Calculations on YBiSc2In2N6 [C2, No. 5] (at a pressure of 2 GPa) with PBEsol yield a theoretical energy gap of 1.3 eV.

Calculations on W2SSe3 [P3m1, No. 156] (biaxially strained by -3.6% in the (0001) plane) with HSE06@PBE yield a theoretical E_g (direct) of 2.106 eV.

With rSCAN, we obtain for PbTiO3 (lead titanate) [Amm2, No. 38] (biaxially strained by -3% in the (100) plane) a theoretical energy gap of 2.3 eV.

Calculations on SnSi11 [Pmm2, No. 25] with r2SCAN yield a theoretical energy gap of 0.4 eV.

Calculations on zeta-Fe2N-type ditungsten carbide with PBE yield a mean atomic volume of 13 Å³/atom.

Calculations on Be2InN2Cl [P-6m2, No. 187] with SevenNet-l3i5+D3(BJ) (machine-learned potential) yield a Hill shear modulus of 75.07 GPa, a VRH Young's modulus of 199.1 GPa, an elastic constant C11 of 346.9 GPa, an elastic constant C12 of 139.2 GPa, an elastic constant C13 of 77.83 GPa and an elastic constant C33 of 436.2 GPa.

Calculations on La2MnVO6 [P4/mmm] with MACE-MPA-0 (machine-learned potential) (remark: without LO-TO splitting) yield a highest Γ-point phonon frequency of 575 cm-1.

Calculations on Sr2AlTaO6 (strontium aluminum tantalate) [P4/mmm, No. 123] with PBE yield a lattice parameter along the a axis of 3.962 angstrom, a lattice constant c of 7.891 angstrom, a ρ of 6.423 g/cm³ and a mean nearest-neighbour distance of 2.103 angstrom.

Calculations on L10 NiZn (under uniaxial strain of -0.5% in the [110] direction) with WC yield a mean atomic volume of 12 Å³/atom. Experiment gives unstrained NiZn (P4/mmm) a volume of 12.19 Å³/atom (diffraction).

Calculations on WNbO4 [Cmmm, No. 65] (biaxially strained by +4.5% in the (001) plane) with PBEsol yield a theoretical energy gap of 0.0 eV.

With PBE, we obtain for PbSi3C2Ge2 [Pm, No. 6] (under uniaxial strain of +1% in the [001] direction) a maximum first-shell Si–neighbour separation r_max of 3.207 angstrom.

Calculations on Hf5NbC6 [C2/m, No. 12] (biaxially strained by -1.2% in the (001) plane) with PET-OMAD-S (machine-learned potential) yield a strain energy of 5.098 meV per atom and a direction-averaged in-plane stress σ_ip (positive for tension) of -5.810 GPa.